{"formula": "MgAsP", "sg": "I2_12_12_1", "case": "1 + 1 superlattice", "xc": "LDA", "incompressibility [GPa]": 42}
{"formula": "TiRhCu2Ni2", "sg": "Imm2", "case": "1 + 1 superlattice", "xc": "SOGGA", "heat of formation [eV per atom]": -0.23}
{"formula": "NbCrN", "sg": "P4/nmm", "xc": "PBEsol+DMFT", "maximum long-time d-shell magnetic moment in the paramagnetic phase [μ_B]": 0.118, "instantaneous d-shell moment (maximum over sites) [μ_B]": 1.913, "quasiparticle mass enhancement 1/Z": 1.219}
{"formula": "SrCaAg2AsP", "sg": "P3m1", "case": "1 + 1 superlattice", "xc": "PBEsol", "Hill-averaged shear modulus G_H [GPa]": 35.80, "Hill-averaged Young's modulus [GPa]": 90.02, "maximum zone-centre vibrational frequency of the computational cell [cm-1]": 234.4, "Poisson's ratio (Voigt–Reuss–Hill average)": 0.257, "longitudinal wave velocity of the polycrystalline aggregate [km/s]": 4.417, "S-wave velocity of the polycrystalline material [km/s]": 2.525}
{"formula": "Cd2MgSe2Te", "sg": "Imm2", "xc": "evGW0@PBEsol", "calculated band gap [eV]": 1.76}
{"formula": "ordered Cd0.5Hg0.5S", "sg": "P4/mmm", "case": "1 + 1 superlattice", "xc": "MS-B86bl", "density of states within about 0.4 eV of the Fermi energy [states/eV per atom]": 0.230}
{"formula": "ZrTa2MoS8", "sg": "Cm", "xc": "optPBE-vdW", "density of states within about 0.4 eV of the Fermi energy [states/eV per atom]": 0.525}
{"formula": "ordered SnSe0.5S0.5", "sg": "P-1", "case": "2 + 2 superlattice", "xc": "evGW0@r2SCAN", "calculated band gap [eV]": 0.68}
{"formula": "PtNi3", "sg": "P6_3/mmc", "xc": "PBEsol", "density of states within about 0.4 eV of the Fermi energy [states/eV per atom]": 1.629, "spin polarization ratio near the Fermi energy [%]": -56.36, "largest local spin magnetic moment μ_spin [μ_B]": 0.674}
{"formula": "AgAuIn4", "sg": "P4/nbm", "case": "1 + 1 superlattice", "xc": "PBEsol", "volume per atom [Å3/atom]": 21.7}
{"formula": "Zn2STe", "sg": "I-42d", "xc": "RS-DDH", "calculated band gap [eV]": 2.30, "experimental value": "ZnS0.5Te0.5 (alloy): band gap 2.36 eV"}
{"formula": "WIr2", "sg": "C2/m", "xc": "r2SCAN", "heat of formation [eV per atom]": -0.22}
{"formula": "TiVB2", "sg": "Amm2", "case": "1 + 1 superlattice", "xc": "PET-OMAD-S (machine-learned potential)", "Debye temperature derived from elastic moduli [K]": 921.7}
{"formula": "LaZrCo2SiGe", "sg": "P2/m", "case": "1 + 1 superlattice", "xc": "MACE-MPA-0 (machine-learned potential)", "volume per atom [Å3/atom]": 18.3}
{"formula": "Ag5Pd5Sn2", "sg": "Pmmm", "case": "1 + 1 superlattice", "xc": "PBEsol", "remark": "doubtful: two programs disagree under PBEsol", "reflectance at 589 nm [%]": 66.94, "extinction coefficient at 589 nm": 3.822, "refractive index n (λ = 193 nm)": 1.354}
{"formula": "Ca3MgC", "sg": "Pm-3m", "xc": "HSE06", "volume per atom [Å3/atom]": 27.7}
{"formula": "ordered Mo0.5W0.5Pt2", "sg": "Pmmm", "case": "1 + 1 superlattice", "xc": "PET-MAD-S 1.6 (machine-learned potential)", "Hill-averaged shear modulus G_H [GPa]": 134.9, "Hill-averaged Young's modulus [GPa]": 344.9, "Poisson's ratio (Voigt–Reuss–Hill average)": 0.278, "longitudinal wave velocity of the polycrystalline aggregate [km/s]": 4.762, "S-wave velocity of the polycrystalline material [km/s]": 2.642, "Debye temperature derived from elastic moduli [K]": 353.9}
{"formula": "ordered SnS0.25Se0.75", "sg": "Pm", "xc": "rev-vdW-DF2", "electron effective mass [m_0]": 0.21}
{"formula": "Nb3TaTiMo2", "sg": "R-3m", "case": "2 + 2 superlattice", "xc": "r2SCAN", "volume per atom [Å3/atom]": 17.1}
{"formula": "CaSi2", "sg": "I41/amd", "xc": "HSE06", "volume per atom [Å3/atom]": 20.5, "experimental value": "CaSi2 (P-3m1): volume 22.25 Å³/atom (diffraction)"}
{"formula": "BaCaPt4Bi2Sb2", "sg": "Pm", "case": "1 + 1 superlattice", "xc": "PET-MAD-S 1.6 (machine-learned potential)", "Hill-averaged shear modulus G_H [GPa]": 16.52, "Hill-averaged Young's modulus [GPa]": 46.40, "maximum zone-centre vibrational frequency of the computational cell [cm-1]": 190.8, "Poisson's ratio (Voigt–Reuss–Hill average)": 0.404, "longitudinal wave velocity of the polycrystalline aggregate [km/s]": 3.063, "S-wave velocity of the polycrystalline material [km/s]": 1.227}
{"formula": "SrNiS3", "sg": "P6_3/mmc", "xc": "r2SCAN+rVV10", "heat of formation [eV per atom]": -1.11}
{"formula": "Rh2PtTi2Al2", "sg": "P21/m", "case": "2 + 2 superlattice", "xc": "PBEsol", "heat of formation [eV per atom]": -0.80}
{"formula": "Y6AsPTe4", "sg": "P2/m", "case": "1 + 1 superlattice", "xc": "MACE-MPA-0 (machine-learned potential)", "incompressibility [GPa]": 65}
{"formula": "Ba2Sr2AgAuO4F2", "sg": "Cm", "case": "2 + 2 superlattice", "xc": "PBEsol", "heat of formation [eV per atom]": -2.34}
{"formula": "ordered InSb0.5As0.5", "sg": "P4/nmm", "case": "2 + 2 superlattice", "xc": "MACE-MPA-0 (machine-learned potential)", "volume per atom [Å3/atom]": 26.1}
{"formula": "PtIn2", "sg": "Fm-3m", "xc": "PBEsol", "Poisson's ratio (Voigt–Reuss–Hill average)": 0.369, "longitudinal wave velocity of the polycrystalline aggregate [km/s]": 3.695, "S-wave velocity of the polycrystalline material [km/s]": 1.684, "Debye temperature derived from elastic moduli [K]": 202.9}
{"formula": "Zr6Ga2CN", "sg": "Amm2", "case": "2 + 2 superlattice", "xc": "SevenNet-0 (machine-learned potential)", "incompressibility [GPa]": 118}
{"formula": "VWB4", "sg": "Pmma", "case": "2 + 2 superlattice", "xc": "LDA", "density of states within about 0.4 eV of the Fermi energy [states/eV per atom]": 0.462}
{"formula": "YLuAg2Te4", "sg": "P-3m1", "case": "1 + 1 superlattice", "xc": "r2SCAN", "electron effective mass [m_0]": 0.55}
{"formula": "CdNiSn2N4", "sg": "P2221", "case": "2 + 2 superlattice", "xc": "r2SCAN", "volume per atom [Å3/atom]": 14.4}
{"formula": "HfZrNi2Au2Si4", "sg": "P-4m2", "case": "1 + 1 superlattice", "xc": "PBEsol", "volume per atom [Å3/atom]": 15.0}